DFT results

compound; symmetry; system; method; remark; result; measured
B27 titanium monosilicide; -; -1% uniaxial strain parallel to [010]; GGA-PBEsol; -; "lattice parameter along the a axis 6.482 Å; b 3.586 Å; c lattice constant 4.970 Å; crystal density 4.366 g/cc; average distance from each atom to its closest neighbor 2.462 Å; shortest Si–X distance (X in the first shell) 2.381 Å"; "TiSi (Pnma): a = 6.55, b = 3.64, c = 4.99 Å (published cell of synthetic TiSi, on the paper's own axes); unstrained TiSi (Pnma): density = 4.21 g/cm³ (X-ray)"
vacancy-ordered double perovskite rubidium hexabromostannate(IV); -; -; r²SCAN; -; "lattice parameter along the a axis 10.76 Å; crystal density 4.104 g/cc; average distance from each atom to its closest neighbor 2.885 Å"; a = 10.6 Å (J1_1 (K2PtCl6 type), diffraction)
LaPdInO4 (lanthanum palladium indium oxide); I4mm; -; GGA-PBE; -; "lattice parameter along the a axis 3.996 Å; c lattice constant 12.14 Å; crystal density 7.264 g/cc; average distance from each atom to its closest neighbor 2.170 Å; shortest In–X distance (X in the first shell) 2.245 Å; maximum first-shell In–neighbour separation r_max 2.245 Å"; -
Cu-In-Au-Sn compound CuIn4AuSn4; C2; +1.5% biaxial strain parallel to (001); GGA-PBEsol; -; "lattice parameter along the a axis 6.559 Å; b 11.83 Å; c lattice constant 6.196 Å; crystal density 8.252 g/cc; average distance from each atom to its closest neighbor 2.763 Å; shortest Au–X distance (X in the first shell) 2.813 Å"; -
CdZn3S2Te2; P-4m2; -; GGA-PBE; -; "lattice parameter along the a axis 4.189 Å; c lattice constant 11.86 Å; crystal density 5.012 g/cc; average distance from each atom to its closest neighbor 2.527 Å"; -
ordered AlSe0.5S0.5; P-6m2; at p = 1 GPa; PBE+D3(BJ); -; "lattice parameter along the a axis 3.616 Å; c lattice constant 15.68 Å; crystal density 3.086 g/cc; average distance from each atom to its closest neighbor 2.373 Å; shortest Al–X distance (X in the first shell) 2.328 Å; maximum first-shell Al–neighbour separation r_max 2.560 Å"; -
Pd-Au-Ag-In compound PdAuAgIn; F-43m; -1.5% biaxial strain parallel to (111); DFT-LDA; -; "lattice parameter along the a axis 6.386 Å; crystal density 13.43 g/cc; average distance from each atom to its closest neighbor 2.745 Å; shortest Ag–X distance (X in the first shell) 2.746 Å; maximum first-shell Ag–neighbour separation r_max 2.821 Å; out-of-plane strain normal to (111) 1.359 %"; -
MnCrFeO4 (manganese chromium iron oxide); Imma; -; PBE+U; -; "lattice parameter along the a axis 6.068 Å; b 6.105 Å; c lattice constant 8.619 Å"; -
Ni-Cu compound NiCu3; Cmmm; -2.4% biaxial strain parallel to (100); GGA-PBEsol; -; "lattice parameter along the a axis 5.140 Å; b 6.843 Å; c lattice constant 2.452 Å; crystal density 9.601 g/cc; average distance from each atom to its closest neighbor 2.452 Å; shortest Cu–X distance (X in the first shell) 2.452 Å"; -
θ-tantalum mononitride; P-6m2; -1.5% biaxial strain parallel to (0001); GGA-PBE; -; "lattice parameter along the a axis 2.908 Å; c lattice constant 2.916 Å; crystal density 15.16 g/cc; average distance from each atom to its closest neighbor 2.224 Å; shortest Ta–X distance (X in the first shell) 2.224 Å; maximum first-shell Ta–neighbour separation r_max 2.224 Å"; "unstrained TaN (WC type, P-6m2): a = 2.936, c = 2.886 Å; unstrained TaN (hexagonal): density = 14.34 g/cm³ (X-ray)"
lead zirconate titanate 50/50; Pmm2; +4.5% biaxial strain parallel to (001); GGA-PBEsol; -; "lattice parameter along the a axis 4.192 Å; b 8.298 Å; c lattice constant 3.981 Å; crystal density 7.788 g/cc"; -
InHg3O2; Pmma; -; GGA-PBE; -; "lattice parameter along the a axis 7.152 Å; b 6.342 Å; c lattice constant 6.113 Å; crystal density 8.967 g/cc; average distance from each atom to its closest neighbor 2.254 Å"; -
Hg2InAs; P63/mmc; at 2 GPa; GGA-PBEsol; -; "lattice parameter along the a axis 4.679 Å; c lattice constant 9.988 Å; crystal density 10.36 g/cc; average distance from each atom to its closest neighbor 2.847 Å; mean bond length between the Hg site and its 11 nearest neighbours 3.226 Å"; -
Cd2Zn6SeS5Te2; Cmm2; -; GGA-PBE; -; "lattice parameter along the a axis 8.166 Å; b 8.191 Å; c lattice constant 11.59 Å; crystal density 4.761 g/cc; average distance from each atom to its closest neighbor 2.455 Å; shortest Cd–X distance (X in the first shell) 2.567 Å"; -
CdZnSSe; P3m1; -3% biaxial strain parallel to (0001); GGA-PBEsol; -; "lattice parameter along the a axis 3.895 Å; c lattice constant 20.63 Å; crystal density 5.307 g/cc; average distance from each atom to its closest neighbor 2.432 Å; shortest Zn–X distance (X in the first shell) 2.317 Å; maximum first-shell Zn–neighbour separation r_max 2.424 Å"; -
PdNi3Ge2Si2; Pm; +1.6% biaxial strain parallel to (100); GGA-PBEsol; -; "lattice parameter along the a axis 5.258 Å; b 3.464 Å; c lattice constant 5.906 Å; crystal density 7.471 g/cc; average distance from each atom to its closest neighbor 2.335 Å; shortest Si–X distance (X in the first shell) 2.300 Å"; -
Ta-W-Mo compound TaW2Mo2; Fmm2; -; GGA-PBE; -; "lattice parameter along the a axis 3.195 Å; b 4.541 Å; c lattice constant 22.56 Å; crystal density 15.03 g/cc; average distance from each atom to its closest neighbor 2.740 Å; shortest W–X distance (X in the first shell) 2.739 Å"; -
zirconium(I) bromide; R-3m; +1.6% biaxial strain parallel to (0001); PBE+D3(BJ); -; "lattice parameter along the a axis 3.543 Å; c lattice constant 27.79 Å; crystal density 5.644 g/cc; average distance from each atom to its closest neighbor 2.771 Å; shortest Zr–X distance (X in the first shell) 2.771 Å; maximum first-shell Zr–neighbour separation r_max 3.091 Å"; unstrained ZrBr (R-3m): a = 3.503, c = 28.071 Å (Guinier X-ray powder diffraction)
Bi3As5O12; P1; -; PBE+D3(BJ); doubtful; "lattice parameter along the a axis 4.559 Å; b 5.277 Å; c lattice constant 13.65 Å"; -
Tm3NiB4 (thulium nickel boride); Immm; -; GGA-PBE; -; "lattice parameter along the a axis 3.813 Å; b 4.820 Å; c lattice constant 12.97 Å"; -
GeSi2O6; C2; +0.8% biaxial strain parallel to (100); GGA-PBEsol; -; "lattice parameter along the a axis 8.630 Å; b 4.971 Å; c lattice constant 5.555 Å; crystal density 3.133 g/cc; average distance from each atom to its closest neighbor 1.639 Å; shortest Ge–X distance (X in the first shell) 1.740 Å"; -
Al2Zr2O7 (aluminum zirconium oxide); C2/m; at p = 8 GPa; r²SCAN; -; "lattice parameter along the a axis 7.511 Å; b 6.986 Å; c lattice constant 5.051 Å; crystal density 4.517 g/cc; average distance from each atom to its closest neighbor 1.801 Å; shortest Al–X distance (X in the first shell) 1.713 Å"; -
MgSn2O3 (magnesium tin oxide); P21/m; -1.2% uniaxial strain parallel to [010]; PBE+D3(BJ); -; "lattice parameter along the a axis 6.070 Å; b 3.948 Å; c lattice constant 8.644 Å; crystal density 5.017 g/cc; average distance from each atom to its closest neighbor 2.094 Å; shortest Mg–X distance (X in the first shell) 1.991 Å"; -
MgSbF5; P21/c; -; GGA-PBE; -; "lattice parameter along the a axis 5.642 Å; b 10.16 Å; c lattice constant 8.123 Å; crystal density 3.963 g/cc; average distance from each atom to its closest neighbor 2.006 Å; β (conventional cell) 119.8 deg"; -